First-principles data

[r2SCAN+U+rVV10] BaPr2NiO5 (Immm): bulk modulus = 132 GPa
[r2SCAN+rVV10] tetragonal ScZr2Bi (I-4): bulk modulus = 86 GPa
[r2SCAN+rVV10] rhombohedral Ca2PbI6 (R-3m): bulk modulus = 14 GPa
[r2SCAN+rVV10] rhombohedral Ba3Co10O17 (R-3m): bulk modulus = 130 GPa
[r2SCAN meta-GGA] orthorhombic TmRhAl (Pnma): bulk modulus = 122 GPa
[r2SCAN meta-GGA] triclinic FeSc8V7O32 (P1): bulk modulus = 159 GPa
[r2SCAN+U] triclinic Sr7Cu16VO24 (P1): bulk modulus = 101 GPa
[r2SCAN+rVV10] tetragonal AuI (P4_2/ncm): bulk modulus = 18 GPa; vs experimental value: bulk modulus 18.1 GPa (295 K, synchrotron powder XRD in a diamond-anvil cell to 3.3 GPa)
[r2SCAN+U] Sr2V3O9 (Cc): bulk modulus = 90 GPa
[r2SCAN meta-GGA] MnAs4 (C2/m): bulk modulus = 40 GPa
[r2SCAN meta-GGA] orthorhombic SmPdSn (Pnma): bulk modulus = 95 GPa
[r2SCAN+rVV10] tetragonal ZrCoGa5 (P4/mmm): bulk modulus = 124 GPa
[r2SCAN+rVV10] RuGa3 (P42/mnm): bulk modulus = 127 GPa
[r2SCAN+rVV10] tetragonal Sr4PdCd3 (P4/mmm): bulk modulus = 33 GPa
[r2SCAN meta-GGA] tetragonal LaCoGe (P4/nmm): bulk modulus = 62 GPa
[r2SCAN+rVV10] triclinic Pb15OsTe24 (P1): bulk modulus = 29 GPa
[r2SCAN meta-GGA] monoclinic Au2CdSn (P2_1/m): bulk modulus = 81 GPa
[r2SCAN meta-GGA] orthorhombic TiIr (Cmmm): bulk modulus = 242 GPa
[r2SCAN meta-GGA] FeCo7 (Fm-3m): bulk modulus = 206 GPa
[r2SCAN meta-GGA] monoclinic Hf2Mo2C3 (C2/m): bulk modulus = 223 GPa
[r2SCAN meta-GGA] cubic Laves phase LaAl2 (Fd-3m): bulk modulus = 70 GPa; vs experimental value: bulk modulus 69 GPa
[r2SCAN+rVV10] orthorhombic Mg3Hg2Se5 (Imm2): bulk modulus = 51 GPa
[r2SCAN+rVV10] rhombohedral CaZrN2 (R-3m): bulk modulus = 179 GPa
[r2SCAN meta-GGA] hexagonal Al3BC3 (P6_3cm): bulk modulus = 159 GPa; vs experimental value: Al3BC3 (phase not stated): bulk modulus 123 GPa (ceramic)